P2Te2S (#166) / HSE06+D3(BJ) / hole mass (harmonic mean over directions): 0.194 m_e / shear modulus (Hill average): 40.57 GPa / Young's modulus (Hill average): 96.92 GPa / elastic constant C11: 153.8 GPa / elastic constant C12: 25.10 GPa / elastic constant C13: 22.70 GPa
PdCuZnAl (#99) / PET-OMat-S (machine-learned potential) / shear modulus (Hill average): 38.78 GPa / Young's modulus (Hill average): 105.4 GPa / elastic constant C11: 142.0 GPa / elastic constant C12: 117.6 GPa / elastic constant C13: 115.4 GPa / elastic constant C33: 141.9 GPa
Ba2Rh (P63mc) / PET-OMat-S (machine-learned potential) (remark: without LO-TO splitting) / top optical phonon: 94 cm⁻¹
cobaltite (cobalt sulfarsenide) / PET-OMat-S+D3(BJ) (machine-learned potential) / volume: 14.0 Å³ per atom [measured: volume = 14.51 Å³/atom (diffraction)]
NiS2 (P-3m1) / LDA (remark: doubtful: it relaxed to a cell whose proportions differ from the given one's by over 8%) / volume: 14.0 Å³ per atom [measured: NiS2 (Pa-3): volume = 15.32 Å³/atom (295 K, diffraction)]
CaAgSeCl (#166), +3% biaxial strain in the (0001) plane / mBJ / theoretical smallest direct gap: 2.773 eV
ordered Sr0.5Ca0.5BiF5 (#5) / PET-MAD-S 1.6+D3(BJ) (machine-learned potential) / energy of formation: -3.33 eV per atom
ordered AuBr1.5Cl0.5 (#6), at 4 GPa / r²SCAN+D3(BJ) / volume: 23.0 Å³ per atom